DFT results

We ran r²SCAN+rVV10 on Zn<sub>2</sub>SiTe<sub>4</sub> in I-42m, #121 and found that its atomic volume is 29.8 Å3/atom.
We ran PBE linear response, mean field on MnCoSb<sub>2</sub> in P-3m1, #164 (transition: Curie) and found that its linear-response mean-field estimate of the Curie point is 476 K.
We ran r²SCAN+rVV10 on corundum-type dicobalt trioxide and found that its magnetic moment per atom is 0.00 μ_B/atom.
In experiments on Li4SnS4 (orthorhombic, Pnma), the band gap is 3.54 eV. We ran DFT (r2SCAN) on Li4SnS4 in I41 and found that its calculated band gap is 2.21 eV.
We ran DD-r²SCANH with spin-orbit coupling on cubic perovskite RbMgF3 in Pm-3m and found that its calculated band gap is 13.31 eV.
We ran r²SCAN+rVV10 on AlRuO4 in I41md and found that its formation enthalpy is -2.04 eV/atom.
We ran hybrid DFT (HSE06) on Pd<sub>2</sub>BeI in P4/nmm, #129 and found that its calculated band gap is 0.00 eV.
We ran DFT (r2SCAN) on Li₃CuSbO₅ in P-1 and found that its atomic volume is 9.6 Å3/atom.
We ran PBEsol+DMFT at 600 K on VO<sub>2</sub> (vanadium(IV) oxide) in Pbcn, #60 (double counting: following, kelvin: 600) and found that its DMFT magnetic-ion character of the band-edge states (lesser of the two edge values, 0 if there is no gap or a broad band defines it) is 0.0 %.
We ran DFT (r2SCAN) on La<sub>3</sub>Os<sub>2</sub>O<sub>10</sub> in C2/m, #12 and found that its formation enthalpy is -2.54 eV/atom.
When Al(OH)F2·H2O in Cm is calculated with r²SCAN+rVV10, the formation enthalpy is -2.25 eV/atom.
We ran r²SCAN+U on KMn2F6 in Cm and found that its spin polarisation of the current along its most favourable direction is 0.0 %, its maximum altermagnetic spin splitting is 0.00 eV and its average altermagnetic spin splitting is 0.000 eV.
When BaAg2TiSe4 in P2/c is calculated with DFT-PBEsol, the magnetic moment per atom is 0.00 μ_B/atom.
We ran r²SCAN+rVV10 on K<sub>4</sub>OBr<sub>2</sub> in I4/mmm, #139 and found that its modulus of elasticity in shear is 10 GPa and its Young modulus is 25 GPa.
We ran DFT (r2SCAN) on LiFeAs in P4/nmm and found that its formation enthalpy is -0.49 eV/atom.
When K<sub>2</sub>S<sub>3</sub> (dipotassium trisulfide) in Cmc2<sub>1</sub>, #36 (start: r²SCAN) is calculated with GW (G₀W₀@r²SCAN), the calculated band gap is 3.30 eV.
We ran DFT (r2SCAN) on AgSO4 in C2/c and found that its formation enthalpy is -0.97 eV/atom.
We ran r²SCAN+U on SrFeScO<sub>4</sub> in C2/m, #12 and found that its largest site-resolved magnetic moment is 3.88 Bohr magnetons, its magnetization is 0.00 T and its E(lowest non-FM order) − E(FM) is -62 meV per magnetic atom.
We ran DFT (r2SCAN) on La<sub>4</sub>Ni<sub>2</sub>O<sub>9</sub> in C222, #21 and found that its largest site-resolved magnetic moment is 0.87 Bohr magnetons, its magnetization is 0.00 T and its E(lowest non-FM order) − E(FM) is -17 meV per magnetic atom.
We ran vdW-DF3-opt2 on Bi2ZnTiO6 in Cm and found that its mass density is 7.45 g/cm³ and its formation energy with respect to competing phases is 38 meV per atom.
When Zr<sub>2</sub>Ni<sub>3</sub>Si in P6<sub>3</sub>/mmc, #194 is calculated with DFT (r2SCAN), the formation enthalpy is -0.64 eV/atom.
Experimentally, Rb2PdI6 (Fm-3m) has a volume of 38.87 Å³/atom (diffraction). When Rb2PdI6 in Fm-3m is calculated with DFT-PBE, the atomic volume is 42.0 Å3/atom.
When NaTl<sub>2</sub>LuF<sub>6</sub> in C2/m, #12 (gap: HSE06, wavelength: 589, thickness: 500) is calculated with r²SCAN with independent particles and HSE06's gap, at 589 nm, the real part of the refractive index at 589 nm (provided the direct gap exceeds the photon energy) is 1.74 and the birefringence Δn at 589 nm for a photon energy below the direct gap is 0.002.
Measurements on BeF2 (amorphous) find a density of 1.986 g/cm³ (298 K). Measurements on BeF2 (phase not stated) find a cohesive energy of 1502 kJ/mol (atomization energy of the solid, per formula unit). We ran DFT-PBE on BeF2 in I4132 and found that its mass density is 1.08 g/cm³, its formation energy with respect to competing phases is 84 meV per atom and its cohesive energy is 5.19 eV/atom.